Q: What does PBE give for a (001)-oriented surface of rock-salt niobium carbide in No. 225 (d$_{slab}$ = 11.1 Å) (remark: doubtful: it includes the strain energy of another functional's geometry)?
A: The surface energy σ is 1.28 J/m^2.
Experimentally, NbC (Fm-3m) has a mean surface energy of 2.35 J/m².

Task: estimate the PBE result for a (100)-oriented surface of orthorhombic IrPtSi$_2$ in No. 31 (d$_{slab}$ = 3.5 Å) (remark: doubtful: it includes the strain energy of another functional's geometry).
Answer: surface energy σ 1.48 J/m^2

Q: What does revPBE+D3(BJ) give for neutral In on the P site (In$_\text{P}$) in tetragonal AsIn$_2$P in No. 115 (supercell size: 32 atoms)?
A: The calculated largest E$_g$ near the Fermi energy is 0.247 eV and the calculated occupied-unoccupied gap is 0.000 eV.

Task: estimate the PBEsol result for Ti incorporated on the W sublattice (Ti$_\text{W}$) in hexagonal WN (tungsten mononitride) in No. 186 (doped with 12.5% titanium).
Answer: lattice parameter a 2.934 Å, c lattice constant 6.252 Å, avg. dopant–NN distance (4 neighbors) 2.025 Å and volume change per atom 0.478 %

Task: estimate the LDA result for a (111)-oriented surface of antifluorite potassium selenide (d$_{slab}$ = 17.2 Å).
Answer: calculated bandgap 2.04 eV

Q: What does EAM (force field) give for a (110)-oriented surface of L10 FeNi (d$_{slab}$ = 10.7 Å)?
A: The surface energy σ is 1.90 J/m^2.

Q: What does SevenNet-l3i5 (machine-learned potential) give for a (100)-oriented surface of orthorhombic Ca$_2$MgPdPt in No. 44 (d$_{slab}$ = 6.5 Å)?
A: The surface energy σ is 0.77 J/m^2.

Q: What does PBE+D3 give for a (010)-oriented surface of orthorhombic AsGaIn$_2$Sb$_2$ in No. 44 (d$_{slab}$ = 13.5 Å)?
A: The E$_{vac}$ − E$_F$ is 4.49 eV.

Q: What does PBE give for a (100)-oriented surface of monoclinic Ge$_2$Si in No. 12 (H-terminated 18.0 Å slab)?
A: The ionization energy is 4.38 eV.

Q: What does MACE-MPA-0+D3(BJ) (machine-learned potential) give for rhombohedral MgO$_{12}$Si$_2$Sn$_2$Zn$_3$ in No. 146?
A: The B$_0$ is 152 GPa.

Task: estimate the LDA result for a (11-20)-oriented surface of trigonal CdMgTe$_2$ in No. 156 (d$_{slab}$ = 9.1 Å).
Answer: ionization energy 5.82 eV

Q: What does PBEsol give for NiSiAs in F-43m?
A: The density of states N(E) averaged over approximately E$_F$ ± 0.2 eV is 0.580 states/eV per atom and the avg. Fermi velocity v$_F$ is 5.809 10⁵ m/s.

Task: estimate the PET-OMat-S (machine-learned potential) result for cubic Co$_2$FeO$_4$ in No. 227.
Answer: ν$_H$ 0.340, v$_L$ (polycrystal) 7.261 km/s, isotropic aggregate V$_S$ 3.571 km/s and θ$_D$^el 555.0 K

Task: estimate the MACE-MPA-0 (machine-learned potential) result for Sc incorporated on the Hf sublattice (Sc$_\text{Hf}$) in trigonal C$_3$HfTi$_2$ in No. 164 (1 of 4 replaced).
Answer: substitutional energy 1.03 eV

Q: What does LDA give for a (110)-oriented surface of tetragonal IrRu in No. 123 (d$_{slab}$ = 9.6 Å)?
A: The E$_{vac}$ − E$_F$ is 5.33 eV.

Task: estimate the PBEsol result for orthorhombic AsNbPTa in No. 44.
Answer: density of states N(E) averaged over approximately E$_F$ ± 0.4 eV 0.217 states/eV per atom

Task: estimate the r²SCAN+rVV10 result for Mn incorporated on the Mo sublattice (Mn$_\text{Mo}$) in hexagonal Mo$_2$N$_4$TaW in No. 187 (1 of 8 replaced).
Answer: density of states N(E) averaged over approximately E$_F$ ± 0.4 eV 0.295 states/eV per atom, spin polarisation of the electronic states near the Fermi level 0.59 %, total spin magnetic moment of the cell 2.589 Bohr magnetons and largest local spin magnetic moment μ$_{spin}$ 3.555 Bohr magnetons

Q: What does r²SCAN give for a sheet of trigonal MoSeTe in No. 164 (1-layer) (remark: doubtful)?
A: The ionization energy is 4.90 eV.

Q: What does PBE+D3 give for a sheet of α-SnO in P4/nmm (3 layers)?
A: The energy of cleavage is 0.40 J/m^2.

Task: estimate the PBEsol result for La incorporated on the Th sublattice (La$_\text{Th}$) in orthorhombic B$_4$ThTi in No. 65 (1 of 4 replaced).
Answer: density of states N(E) averaged over approximately E$_F$ ± 0.4 eV 0.379 states/eV per atom

Q: What does MACE-MPA-0 (machine-learned potential) give for trigonal Ga$_2$NP in No. 156?
A: The volume is 16.1 Å³/atom.

Task: estimate the PBEsol+D3(BJ) result for trigonal Al$_2$GaIn$_3$N$_6$ in No. 157.
Answer: calculated bandgap 0.87 eV

Q: What does PBE give for a (110)-oriented surface of rock-salt strontium oxide (d$_{slab}$ = 3.6 Å)?
A: The CBM depth below vacuum is 1.26 eV.
In experiments on SrO (Fm-3m), the electron affinity is 1 eV.

Q: What does PBE give for tetragonal InN$_2$Sc in No. 123 (remark: doubtful)?
A: The harmonic average of the effective mass of holes over crystal directions is 0.521 m₀.

Task: estimate the PBEsol result for neutral Sb on the P site (Sb$_\text{P}$) in tetragonal Al$_2$PSb in No. 115 (32-site supercell, all Δμ = 0 relative to the elemental phases) (remark: doubtful: it includes the strain energy of another functional's geometry).
Answer: energy of formation 0.58 eV

Q: What does HSEsol give for a (10-10)-oriented surface of wurtzite indium nitride in No. 186 (d$_{slab}$ = 6.1 Å)?
A: The calculated lowest direct bandgap is 1.359 eV.
When bulk InN (P63mc) is measured, the band gap is 0.7 eV (photoluminescence).

Q: What does AM05 give for Te incorporated on the Sb sublattice (Te$_\text{Sb}$) (site 3 of 6) in monoclinic GaInSb$_2$ in No. 8 (doped with 16.7% tellurium)?
A: The calculated occupied-unoccupied gap is 0.000 eV.

Task: estimate the PBEsol result for Ga incorporated on the Al sublattice (Ga$_\text{Al}$) (next to 8 Al and 4 Ta) in tetragonal Al$_5$Ta$_3$ in No. 123 (1 of 20 replaced).
Answer: density of states N(E) averaged over approximately E$_F$ ± 0.4 eV 0.440 states/eV per atom

Task: estimate the r²SCAN result for Sc4InN5 in I4/mmm.
Answer: lattice parameter a 3.208 Å, c lattice constant 22.79 Å, crystal density 5.163 g/cm³, mean distance to the closest neighbouring atom 2.242 Å and shortest interatomic distance 2.218 Å

Q: What does r²SCAN give for a (010)-oriented surface of monoclinic BaS$_2$Sn in No. 14 (d$_{slab}$ = 6.0 Å)?
A: The surface energy σ is 0.24 J/m^2.

Task: estimate the PBEsol result for cerium-site lanthanum in cerium cobalt silicide CeCo2Si2 in I4/mmm, no. 139 (on 1 of 5 sublattice sites).
Answer: lattice parameter a 3.894 Å, c lattice constant 9.786 Å, avg. dopant–NN distance (16 neighbors) 3.094 Å and volume change per atom 1.259 %

Q: What does EAM (force field) give for the (001) surface of Ni2Cu3 in C2/m (8.0 Å film)?
A: The surface energy σ is 2.07 J/m^2.